Computed values

## intermetallic LiLuNiSn (F-43m)
HISS results
calculated widest DOS gap near the Fermi level EF: 0.510 eV
calculated E_LUMO − E_HOMO: 0.510 eV

## Li2B2Se3S (C2)
HSE06 results
cell volume per atom: 16.8 Å³/atom

## ZrCuSn (P63mc), (11-20) surface, 8.8 Å film
r²SCAN+D3(BJ)-ATM results
surface energy: 1.70 J m-2

## intermetallic CaPtSn (P31m), neutral vacancy on the platinum sublattice (next to 6 Ca and 3 Sn), 27-atom simulation cell
PBEsol results
N(E) within ~0.4 eV of EF: 0.493 states/eV per atom

## ordered CoSe1.75S0.25 (R3)
SCAN results
remark: doubtful: it includes the strain energy of another functional's geometry
alloy formation enthalpy from the Pa-3 parent compounds CoS2 and CoSe2: 26.58 meV per atom

## intermetallic CaPdIn4 (P21/m), neutral vacancy on the indium sublattice (next to 3 Ca, 6 In and 3 Pd), 24-site supercell, all Δμ = 0 relative to the elemental phases
PET-MAD-S 1.6 (machine-learned potential) results
E_form: 1.46 eV

## AsTe2, (0001) surface slab, film thickness ~11 Å
PBEsol+D3(BJ) results
electron work function: 5.10 eV

## LaTi2AlO6 (lanthanum titanium aluminum oxide) (Pmc21), neutral vacancy on the oxygen sublattice (site 1 of 4), 40-site supercell, all Δμ = 0 relative to the elemental phases
HSE06 results
remark: doubtful: it includes the strain energy of another functional's geometry
E_form: 5.16 eV

## intermetallic HfIn2 (I41/amd), (001)-oriented surface, d_slab = 20.1 Å
r2SCAN results
surface energy: 1.19 J m-2

## HfNi2Si2 (hafnium nickel silicide) (I4/mmm), bismuth dopant on a nickel site, x_Bi = 25%
PBEsol results
N(E) within ~0.4 eV of EF: 0.461 states/eV per atom

## BiSbP2S2 (P1)
HSE06+D3 results
cell volume per atom: 27.3 Å³/atom

## intermetallic TaRh (Pmma), (001)-oriented surface, d_slab = 4.8 Å
HSE06 results
remark: doubtful
electron work function: 4.76 eV

## double perovskite LiLa2RuO6
PBE0 results
remark: not the ground state
calculated widest DOS gap near the Fermi level EF: 3.043 eV
calculated E_LUMO − E_HOMO: 3.043 eV
maximum local spin moment: 1.839 μ_B
expt.: ordered moment 2.2 μB (powder, for Ru, neutron diffraction)

## filled skutterudite NdRu4Sb12, palladium dopant on a ruthenium site, x_Pd = 12.5%
PBEsol results
lattice constant a: 9.271 Å
average distance from the dopant site to its 6 nearest neighbors: 2.656 Å
volume change per atom: 0.355 %

## Ti3WRu2, (110) film, about 9 Å thick, with Pt for the outermost Ru
PBEsol results
average nearest-neighbor distance: 2.625 Å
vertical distance between the top and bottom atoms: 6.591 Å
minimum distance d_min from a substitution site to any atom in the rest of the slab: 2.592 Å

## BaMgAg (Pnma), (001) surface, 13.5 Å film
rev-vdW-DF2 results
electron work function: 2.42 eV